DFT results

LuMo5 [P4/mmm] by GGA-PBEsol → mean atomic volume 16.5 Å³ per atom
Zn2SSe [I-42d], +0.5% biaxial strain in the (110) plane by GGA-PBEsol → mean atomic volume 20.8 Å³ per atom
SrCu₂O₂ [I4₁/amd], +1% uniaxial strain parallel to [001] by r²SCAN → mean atomic volume 14.7 Å³ per atom
Mg₄ZnCd₃Ga₄ [P4̄3m] by GGA-PBEsol → mean atomic volume 21.1 Å³ per atom
HgF (dimercury difluoride) [I4/mmm], 4 GPa by r²SCAN+D3(BJ) → mean atomic volume 16.7 Å³ per atom [experiment: HgF (I4/mmm) at ambient pressure: volume = 18.25 Å³/atom (diffraction)]
Mg₄Te₃O [P4̄3m] by HSE06 → mean atomic volume 26.2 Å³ per atom
monoclinic aluminum orthoniobate by GGA-PBEsol → mean atomic volume 11.8 Å³ per atom
orthorhombic silicon(IV) selenide by r²SCAN+rVV10 → mean atomic volume 27.9 Å³ per atom [experiment: volume = 28.25 Å³/atom (diffraction)]
RbCaSb [P4/nmm] by PBEsol+D3 → mean atomic volume 39.1 Å³ per atom
chalcopyrite CuBS₂, (110) biaxial strain, ε = +1% by GGA-PBEsol → mean atomic volume 14.0 Å³ per atom
Fe₂AlB₂ [Cmmm] by rMS-RPBEl → mean atomic volume 9.2 Å³ per atom [experiment: volume = 9.28 Å³/atom (diffraction)]
Sc₂GaN₃ [P3̄m1], (0001) biaxial strain, ε = -1% by GGA-PBEsol → mean atomic volume 10.4 Å³ per atom
ZnSnP2 [P-4m2], -1% biaxial strain in the (001) plane by vdW-DF3-opt1 → mean atomic volume 22.2 Å³ per atom
Y4Pt3Pd [P4/mmm] by r²SCAN+SOC → mean atomic volume 21.1 Å³ per atom
Hf₄ZnAlO₂ [P6̄m2] by GGA-PBEsol (remark: doubtful: it relaxed to a cell whose proportions differ from the given one's by over 8%) → mean atomic volume 15.2 Å³ per atom
AuBeAs [P63mc] by r²SCAN → mean atomic volume 17.2 Å³ per atom
HfVSe₄ [P2/m] by vdW-DF2 → mean atomic volume 25.7 Å³ per atom
La₂Bi₂O₄SeS [Pm] by GGA-PBEsol → mean atomic volume 20.2 Å³ per atom
WMo₅ [C2/m] by r²SCAN → mean atomic volume 15.7 Å³ per atom
Cs4BeSb2 [R-3m] by GGA-PBEsol → mean atomic volume 48.1 Å³ per atom
Ta₃W₅ [Im3̄m] by r²SCAN → mean atomic volume 16.5 Å³ per atom
Na2AgF3 [Immm] by GGA-PBEsol → mean atomic volume 13.3 Å³ per atom
Sr4AsP [Cmcm] by r²SCAN+SOC → mean atomic volume 32.0 Å³ per atom
beta-molybdenum digermanide by rMS-RPBEl → mean atomic volume 15.0 Å³ per atom [experiment: MoGe2 (Pnma): volume = 15.65 Å³/atom (diffraction)]